ScCo3B2 (P6/mmm): theory against experiment

### Lattice constant c
| source | value | notes |
|---|---|---|
| DFT-PBEsol | 2.935 Å | calculated |
| DFT-r2SCAN | 2.915 Å | calculated |
| DFT-PBE | 2.957 Å | calculated |
| expt. | 2.977 Å | 298 K |
| expt. | 2.997 Å | 298 K |

### Volume
| source | value | notes |
|---|---|---|
| AM05 | 9.885 Å³/atom | calculated |
| WC | 9.918 Å³/atom | calculated |
| vdW-DF2 | 10.88 Å³/atom | calculated |
| DFT-r2SCAN | 10.06 Å³/atom | calculated |
| MACE-MPA-0 (machine-learned potential) | 10.14 Å³/atom | calculated |
| TM | 9.998 Å³/atom | calculated |
| revTPSS | 9.968 Å³/atom | calculated |
| DFT-PBEsol | 9.921 Å³/atom | calculated |
| DFT-HSE06 | 9.916 Å³/atom | calculated |
| DFT (LDA) | 9.682 Å³/atom | calculated |
| GAM | 10.02 Å³/atom | calculated |
| vdW-DF-cx | 10.01 Å³/atom | calculated |
| DFT-PBE | 10.24 Å³/atom | calculated |
| r²SCAN+rVV10 | 9.959 Å³/atom | calculated |
| expt. | 10.23 Å³/atom | diffraction |
| expt. | 10.27 Å³/atom | diffraction |

### Lattice constant a
| source | value | notes |
|---|---|---|
| DFT-PBEsol | 4.84 Å | calculated |
| DFT-PBE | 4.898 Å | calculated |
| DFT-r2SCAN | 4.88 Å | calculated |
| expt. | 4.889 Å | 298 K |
| expt. | 4.864 Å | diffraction |